Calculated properties

We ran r²SCAN+U on triclinic Nb₄VO₁₂ (P1) and found that its B_0 is 90 GPa. When monoclinic Y₆BiSb₂Te₃ (C2/m) is calculated with r²SCAN+rVV10, the B_0 is 65 GPa. We ran r²SCAN on triclinic BaCuRuO₅ (P1̄) and found that its B_0 is 77 GPa. When monoclinic CsMoHP₂O₉ (P2₁/c) is calculated with r²SCAN, the B_0 is 21 GPa. When rhombohedral Sr₃BiO₆ (R3̄) is calculated with r²SCAN, the B_0 is 84 GPa. When monoclinic K₃GaO₃ (C2/m) is calculated with r²SCAN, the B_0 is 44 GPa. When orthorhombic PtSiS (Pca2₁) is calculated with r²SCAN, the B_0 is 156 GPa. We ran r²SCAN+rVV10 on monoclinic barium bromosilicate (C2/c) and found that its B_0 is 37 GPa. When monoclinic ThTe₂I₂ (C2/m) is calculated with r²SCAN+rVV10, the B_0 is 17 GPa. When Er2MgSe4 (Fd-3m) is calculated with r²SCAN+rVV10, the B_0 is 60 GPa. When tetragonal CoNi₃ (I4/mmm) is calculated with r²SCAN, the B_0 is 220 GPa. When monoclinic BaAgBiSe₃ (P2₁/m) is calculated with r²SCAN+rVV10, the B_0 is 42 GPa. We ran r²SCAN on rhombohedral Sc₄NiIr₂ (R3̄m) and found that its B_0 is 126 GPa. When triclinic C₁₀H₁₆O₁₀Zn (P1̄) is calculated with r²SCAN+rVV10, the B_0 is 24 GPa. When tetragonal Co₃Pt₄Cu (P4/mmm) is calculated with r²SCAN, the B_0 is 225 GPa. We ran r²SCAN+rVV10 on monoclinic Ca₄AsBr₅ (C2/m) and found that its B_0 is 26 GPa. We ran r²SCAN+rVV10 on monoclinic C₆H₄ClCu₂N₅ (Cc) and found that its B_0 is 39 GPa. When orthorhombic C₆H₈BKN₄ (Cmc2₁) is calculated with r²SCAN+rVV10, the B_0 is 12 GPa. We ran r²SCAN on tetragonal Y₅Pd₂As (I4/mcm) and found that its B_0 is 72 GPa. When InAsO4 (Pnma) is calculated with r²SCAN, the B_0 is 85 GPa. We ran r²SCAN on HfZrNiIr (F-43m) and found that its B_0 is 176 GPa. When corundum-type Mg4Ta2O9 (P-3c1) is calculated with r²SCAN, the B_0 is 163 GPa. We ran r²SCAN on MgIrGa2 (Cmcm) and found that its B_0 is 105 GPa. When rhombohedral La₆CoIrPt₂ (R3) is calculated with r²SCAN, the B_0 is 57 GPa. When tetragonal Cr₂MnRu (P4mm) is calculated with r²SCAN, the B_0 is 135 GPa. We ran r²SCAN+rVV10 on tetragonal LaRuSb₂ (P4/nmm) and found that its B_0 is 84 GPa. When VNi5Cu2 (I4/mmm) is calculated with r²SCAN, the B_0 is 213 GPa. We ran r²SCAN on tetragonal PrPd₂As₂ (I4/mmm) and found that its B_0 is 115 GPa. We ran r²SCAN+rVV10 on trigonal ordered Hg₀.₈Cd₀.₂Te (P3m1) and found that its B_0 is 43 GPa. We ran r²SCAN on triclinic Al₈Ta₆O₂₇F (P1) and found that its B_0 is 214 GPa. When 1T-zirconium(IV) sulfide (P3̄m1) is calculated with r²SCAN+rVV10, the B_0 is 38 GPa. When it is measured, the bulk modulus is 32.7 GPa (powder, synchrotron XRD without pressure medium). When Sn3S4 (C2/m) is calculated with r²SCAN+rVV10, the B_0 is 40 GPa.